| crystal | space group | case | theory | remark | result | lab value |
|---|---|---|---|---|---|---|
| CaGeN | P4/nmm | - | DFT-r2SCAN | - | density of states within about 0.2 eV of the Fermi level 0.166 states/eV per atom; Drude plasma energy (mean over directions) 5.593 eV; Drude plasma energy (in the basal plane) 6.740 eV; Drude plasma energy (along c) 1.726 eV; resistivity times mean free path, ρλ (mean over directions) 18.09 10⁻¹⁶ Ω m²; resistivity times mean free path, ρλ (in the basal plane) 12.68 10⁻¹⁶ Ω m² | - |
| Zn2Cd3Te5 | R3m | under uniaxial strain of -1.5% in the [11-20] direction | HSEsol | - | calculated band gap 1.5 eV | Zn0.40Cd0.60Te (alloy, F-43m): band gap = 1.84 eV (film, 4.5 K, exciton photoluminescence plus binding energy) |
| Cd2Hg4STe5 | P3m1 | - | DFT-PBEsol | - | elastic constant C44 12.12 GPa; Poisson's ratio (Hill average) 0.356; longitudinal speed of sound in a polycrystal 2.929 km/s; transverse speed of sound in a polycrystal 1.386 km/s; elastic Debye temperature 145.1 K | - |
| Al6AgCuNi4 | C2/m | - | DFT-PBEsol | without LO-TO splitting | top optical phonon 378 cm-1 | - |
| scheelite strontium tungstate | - | +1.6% uniaxial deformation along [110], cell otherwise fixed | HSE06+BSE | - | binding energy of the lowest direct exciton 1.830 eV; energy of the lowest bright exciton 4.571 eV; refractive index at 589 nm with excitons 1.940 | unstrained SrWO4 (I41/a): refractive index = 1.8618 (at 589 nm, in the basal plane) |
| Cu4SO3 | I-42m | - | MACE-MPA-0 (machine-learned potential) | - | volume 13 Å³/atom | - |
| Cs2B2ZrO6 | R-3m | - | B3PW91 | doubtful: it relaxed to a cell whose proportions differ from the given one's by over 8% | volume 18 Å³/atom | - |
| TaVMoRu | P4mm | +1.5% biaxial strain in the (100) plane | DFT-PBEsol | - | volume 15 Å³/atom | - |